Compound & Space group & System & Functional & Remark & EA [eV] & lab value \\
\hline
ordered In0.6Ga0.4P(100) & I-4m2 & 4.1 Å slab & r2SCAN & - & 3.89 & - \\
corundum-type indium oxide(0001) & R-3c & 9.8 Å slab & LDA & - & 5.57 & In2O3 (Ia-3): electron affinity = 4.45 eV \\
ordered Sc0.75Al0.25N(11-20) & R-3m & 7.8 Å slab & PBE & - & 3.10 & - \\
YScAlN3(11-20) & P3m1 & 9.6 Å slab & LDA & - & 2.55 & - \\
Zr3S4Se2 & - & atomically thin sheet & HSE06 & - & 4.95 & - \\
HfSiC2(11-20) & R3m & 9.8 Å slab & PBE & - & 2.88 & - \\
Mg5Zn2O7 & C2/m & (100) surface, 9.4 Å film & HSE06@PBE & - & 2.30 & - \\
t-tellurium(0001) & - & 11.9 Å slab & PBEsol & - & 5.03 & Te (P3121): electron affinity = 4.6 eV \\
ordered Si0.5Ge0.5(100) & I-4m2 & 5.9 Å thick hydrogen-passivated film & PBEsol & - & 3.35 & - \\
YScN2 & - & (110) film, about 10 Å thick ({100} on the underlying cubic axes), with Ga for the outermost Y & revTPSS & - & 4.42 & - \\
cubic zinc sulfide(110) & - & 5.8 Å slab & RPBE & - & 3.42 & electron affinity = 3.8 eV ((110) face, photoemission ionisation energy minus band gap) \\
Ga2AlAs2Sb(11-20) & P3m1 & 8.4 Å slab & PBE & - & 3.96 & - \\
ordered Ga0.5Al0.5N(11-20) & P3m1 & 6.3 Å slab & PBEsol & - & 3.64 & - \\
ordered InTe0.5Se0.5 & - & atomically thin sheet & PBE & doubtful & 4.18 & - \\
ordered In0.5Ga0.5S & R3m & atomically thin sheet, layer count 2 & r²SCAN+D3(BJ) & doubtful & 4.08 & - \\
ordered Hf0.5Zr0.5O2(001) & P2_1/c & 8.0 Å slab & PBEsol & - & 2.99 & - \\
TiO2 & P3221 & (10-11) surface, 3.9 Å film & PBE & - & 4.73 & TiO2 (rutile, P42/mnm): electron affinity = 4 eV \\
indium nitride(10-10) & - & 12.4 Å slab & revPBE+D3(BJ) & - & 4.57 & InN (P63mc): electron affinity = 5.8 eV (approximate value) \\
ottemannite tin sesquisulfide(010) & - & 5.7 Å slab & HSE06@PBE & - & 4.01 & Sn2S3 (Pnma): electron affinity = 3.56 eV (single crystal, 300 K, XPS and IPES) \\
K3BrI2(10-10) & P-3m1 & 12.9 Å slab & PBE & - & 2.05 & - \\
orthorhombic germanium selenide & - & atomically thin sheet, layer count 3 & PBE0@PBE & - & 3.13 & GeSe (Pnma): electron affinity = 4.27 eV (ionisation energy less the band gap) \\
SnGeSeTe & R3m & (11-20) surface, 6.3 Å film & HSE06@PBE & - & 4.05 & - \\
aluminum niobate(010) & Pbcn & 16.9 Å slab & HSE06@PBE & - & 3.32 & - \\
CsCl-type cesium iodide(110) & - & 16.5 Å slab & revPBE+D3 & - & 1.35 & CsI (Pm-3m): electron affinity = 0.1 eV \\
tantalum pentoxide(010) & Pmmn & 19.5 Å slab & rev-vdW-DF2 & - & 4.75 & Ta2O5 (phase not stated): electron affinity = 3.2 eV \\
ordered Hf0.5Ti0.5S2(010) & Cmmm & 12.6 Å slab & r2SCAN & - & 6.29 & - \\
Cs2Se3(100) & Cmc2_1 & 16.2 Å slab & PBEsol & - & 3.56 & - \\
alpha-tin selenide & Pnma & atomically thin sheet, layer count 2 & LDA & - & 3.81 & SnSe (orthorhombic (GeS-type, Pnma)): electron affinity = 4.03 eV ((100) face, photoemission plus optical absorption) \\
stishovite (silica) & P4_2/mnm & (100) slab, 18.9 Å slab & LDA & - & 4.30 & SiO2 (phase not stated): electron affinity = 0.9 eV \\
Sn3GeTeS3Se4 & - & atomically thin sheet & PBEsol & - & 5.50 & - \\
In2AlP3 & I-4m2 & (100) surface, 6.1 Å film & HSE06@PBE & - & 4.61 & - \\
MgPbO2(100) & P4/nmm & 4.0 Å slab & PBE+D3(BJ) & - & 2.76 & - \\